Calculated properties

Ga<sub>4</sub>PAs<sub>2</sub>Sb (Pmm2, no. 25) was studied in PET-OMAD-S (machine-learned potential) (remark: without LO-TO splitting), where its highest zone-center phonon frequency equals 345 cm⁻¹.
tetragonal strontium tungstate (+0.75% uniaxial strain along [110]) was studied in r2SCAN meta-GGA (remark: without LO-TO splitting), where its highest zone-center phonon frequency equals 932 cm⁻¹. When unstrained SrWO4 (I41/a) is measured, the highest zone-centre phonon is 921 cm⁻¹ (room-temperature Raman scattering).